Simulation summary

rhombohedral Lu₇ScHf₆N₁₄ [#148] was studied in r²SCAN, where its volume equals 12 Å³/atom. Li2BeSiSe4 [Pc] was studied in r²SCAN, where its electrons' distance to the next band at their edge equals 0.72 eV, its holes' least distance to the next band, among the states near their edge equals 0.05 eV, its hole mass in the lightest direction equals 0.41 mₑ, its hole mass in the heaviest direction equals 2.87 mₑ, its distance from the holes' edge to the other spin's equals 0.00 eV and its holes' distance to the next band at their edge equals 0.13 eV. Within optB88-vdW, TeSeO4 [P21] is found to have a volume of 15 Å³/atom. In experiments on TeSeO4 (P1), the volume is 15.14 Å³/atom (diffraction). Within r²SCAN, cubic HgS(110) [#214] (remark: on (110), next to Hg and S) is found to have a barrier to splitting gaseous H2 in r2SCAN of 1.14 eV and a transition-state energy for splitting H2 in r2SCAN of 1.14 eV.